Crystal & Space group & Theory & Remark & Calculated Eg [eV] & expt. \\
\hline
TiSc2O5 & Cmc21 & DD-r²SCANH & - & 5.85 & - \\
TaVC2 & R-3m & PBEsol & - & 0.00 & - \\
KYBeF6 & P21/m & DD-RSH-CAM with spin-orbit coupling & - & 14.11 & - \\
HgZn2Te3 & Imm2 & DD-r²SCANH with spin-orbit coupling & - & 1.23 & - \\
cation-ordered wurtzite WZn3N4 & - & DD-r²SCANH with spin-orbit coupling & - & 4.19 & band gap = 4.0 eV (powder, diffuse reflectance) \\
GeV2O7 & Pa-3 & HSE06 & - & 4.10 & - \\
RuBaTeO6 & P312 & HSE06 & - & 2.16 & - \\
Ba2SiTe4 & P21/m & r²SCAN+rVV10 & - & 1.41 & - \\
CaDyScSe4 & P2/m & HSE06 & 4f levels left out & 1.87 & - \\
Mg2Ag6Sb & P42/mnm & r2SCAN & - & 0.00 & - \\
Mg2SiSe4 & Pnma & G0W0 with spin-orbit coupling & - & 3.88 & - \\
Sb4O5I2 & P21/c & DD-r²SCANH with spin-orbit coupling & - & 2.78 & - \\